DFT results

uranium silicide (USi) in Imma / r2SCAN / density: 12.09 g/cm³ / cohesive energy: 5.45 eV/atom / states at Fermi level: 0.98 per eV per atom; vs experimental value: USi (phase not stated): density 10.598 g/cm³ (X-ray)
lithium indium aluminum sulfide (Li5In2Al3S10) in C222 / HSE06 / computed least direct gap: 3.94 eV
rubidium sodium chromium fluoride (Rb4NaCr3F12) in I41md / r²SCAN+U / largest atomic moment: 3.09 μB / magnetisation: 0.00 T / lead of parallel spins over the best other order: -2 meV per magnetic atom
B32 LiCd / PBE / density: 5.20 g/cm³ / energy above competing phases: -75 meV/atom / cohesive energy: 1.44 eV/atom / states at Fermi level: 0.34 per eV per atom
iron iridium oxide (FeIrO3) in R3c / r2SCAN / computed least direct gap: 0.84 eV
Li2BeP4O12 in P-4 / HSE06 / net magnetic moment: 0.0 μB/atom
potassium tin fluoride (K2SnF6) in P21/c / DD-r²SCANH with spin-orbit coupling / excess of the least direct gap over the band gap by DD-r2SCANH: 0.00 eV
WCrB2 in Amm2 / r2SCAN / formation energy: -0.4 eV/atom
nickel chromium oxide (NiCrO4) in Cmcm / r²SCAN+rVV10 / density: 4.35 g/cm³ / energy above competing phases: -90 meV/atom / cohesive energy: 5.03 eV/atom
rubidium bismuth fluoride (RbBiF6) in R-3 / HSE06 / computed least direct gap: 5.92 eV / density: 3.08 g/cm³
KBiP2O7 in P21/c / r2SCAN / electronic permittivity by r2SCAN: 2.86
titanium ruthenium osmium germanide (TiRuOsGe) in P4/nmm / r2SCAN / density: 12.28 g/cm³ / energy above competing phases: -2 meV/atom / cohesive energy: 6.34 eV/atom / states at Fermi level: 0.01 per eV per atom
cesium lithium chloride (CsLiCl2) in P4/nmm / HSE06 / computed band gap: 6.6 eV
lithium nickel silicide (LiNi3Si) in R3m / LDA / density: 7.04 g/cm³ / states at Fermi level: 0.66 per eV per atom
Y-Pt-In compound Y3PtIn5 in P-62m, non-spin-polarized / r2SCAN / computed band gap: 0.0 eV
U7As2N10 in P-3m1 / PBEsol / energy to lift an f electron into the empty bands, in the Hubbard-I limit: 1.6 eV
Dy-Pt-Au-In compound Dy2PtAu3In2 in R3m / PBE / bulk modulus: 96 GPa
chromium osmium oxide (Cr2OsO6) in P42/mnm / r²SCAN+rVV10 / net magnetic moment: 0.0 μB/atom
tantalum iodide (TaI4) in C2/m / r²SCAN+rVV10 / density: 6.33 g/cm³ / energy above competing phases: 9 meV/atom / cohesive energy: 3.35 eV/atom
cesium bismuth oxide (Cs3BiO3) in P213 / HSEsol / computed least direct gap: 4.28 eV / computed band gap with spin-orbit coupling: 4.18 eV / density: 5.70 g/cm³ / energy above competing phases: -103 meV/atom
URh2Sn in I4/mmm / r2SCAN / computed band gap: 0.0 eV
Eu2OCl2 in P-3m1 / PBE / net magnetic moment: 2.8 μB/atom
K3(CO3)F in R-3c / PBE0 / volume: 17 Å³/atom; vs experimental value: volume 16.27 Å³/atom (diffraction)
SbBO3 in Cc / r²SCAN+D4 / formation energy: -1.9 eV/atom